crystal & symmetry & system & method & volume per atom [Å^3/atom] & lab value \\
\hline
intermetallic Sc$_{4}$Ag$_{2}$CuAl & R$\bar{3}$m & - & vdW-DF3-opt2 & 18.9 & - \\
BaGdS$_{2}$ (barium gadolinium sulfide) & R$\bar{3}$m & biaxially strained by -1.2% in the (0001) plane & PET-OMat-S (machine-learned potential) & 26.6 & - \\
Sn4Si9C & Cm & +1.6% uniaxial strain along [001] & HSE06 & 21.8 & - \\
intermetallic Sc$_{2}$Ir & I4/mcm & - & r2SCAN & 20.2 & - \\
Ga$_{3}$Al$_{2}$As$_{5}$ (gallium aluminum arsenide) & I$\bar{4}$m2 & biaxially strained by +1% in the (001) plane & PBEsol & 23.0 & - \\
NiCo$_{2}$Ge$_{2}$ (nickel cobalt germanide) & P4/mbm & at 5 GPa & PBEsol & 11.6 & - \\
intermetallic NbAu$_{5}$ & Cmmm & - & r2SCAN+SOC & 17.5 & - \\
intermetallic Ta$_{4}$PdCu & P4/mmm & - & PBEsol & 16.1 & - \\
TiZrNbN$_{2}$ (titanium zirconium niobium nitride) & R3m & - & PET-OMat-S (machine-learned potential) & 12.9 & - \\
intermetallic TaV$_{7}$ & I4/mmm & - & PET-MAD-S 1.6 (machine-learned potential) & 14.2 & - \\
intermetallic LaCdIn$_{5}$ & P4/mmm & - & r2SCAN+SOC & 27.1 & - \\
AtIBr$_{2}$ & Cmc2$_{1}$ & - & LDA & 36.9 & - \\
C8H6Br4 & P-1 & at 4 GPa & HSE06+D3 & 12.3 & C8H6Br4 (P-1) at ambient pressure: volume = 14.70 Å³/atom (100 K, diffraction) \\
Ge3Sn3Si2 & Cm & - & GFN1-xTB (tight binding) & 26.4 & - \\
Ga2GeN & P63/mmc & at 9 GPa & PBEsol & 12.9 & - \\
KF5 & I41/amd & - & PBEsol & 15.4 & - \\
intermetallic Fe$_{3}$Sn & P6$_{3}$/mmc & +1% strain applied along the [1$\bar{1}$00] axis & PET-OMat-S (machine-learned potential) & 14.0 & unstrained Fe3Sn (P63/mmc): volume = 13.98 Å³/atom (diffraction) \\
intermetallic SrScIr$_{2}$Ga$_{2}$ & P$\bar{3}$m1 & - & optB88-vdW & 20.5 & - \\
AgFeI4 & C2 & - & PBEsol & 36.2 & - \\
C4I4S3 & P-1 & - & PBEsol+D3(BJ) & 23.2 & - \\
AgSnGe2Te4 & P2/m & +0.75% uniaxial strain along [010] & r2SCAN & 27.3 & - \\
CrIBr$_{2}$ & C2 & alternating spin-up and spin-down (100) planes & rVV10 & 29.9 & - \\
Ba$_{2}$ScBiO$_{6}$ (barium scandium bismuth oxide) & Fm$\bar{3}$m & - & r2SCAN & 14.8 & - \\
cubic perovskite CdTlF$_{3}$ & - & - & MS1 & 17.8 & - \\
CaAg2Se4 & I41/a & at 2 GPa & r2SCAN & 23.5 & - \\
NaZnPbSb (sodium zinc lead antimonide) & F$\bar{4}$3m & - & MACE-MPA-0 (machine-learned potential) & 27.1 & - \\
Pb$_{2}$SnMg$_{2}$Se$_{5}$ (lead tin magnesium selenide) & I4mm & - & MACE-MPA-0 (machine-learned potential) & 26.7 & - \\
Ba$_{2}$Au$_{3}$Sn$_{4}$As (barium gold tin arsenide) & P$\bar{4}$m2 & - & PBEsol & 25.9 & - \\
intermetallic Zr$_{3}$Ir$_{2}$RhIn$_{3}$ & P$\bar{6}$2m & - & PBEsol & 18.4 & - \\
Pd5Au & P4/mmm & - & r2SCAN & 15.3 & - \\
intermetallic Nb$_{6}$AlGa & Pm$\bar{3}$ & - & PBEsol & 16.9 & - \\
Nb3VTe8 & P-6m2 & - & HSE06+D3(BJ) & 24.2 & - \\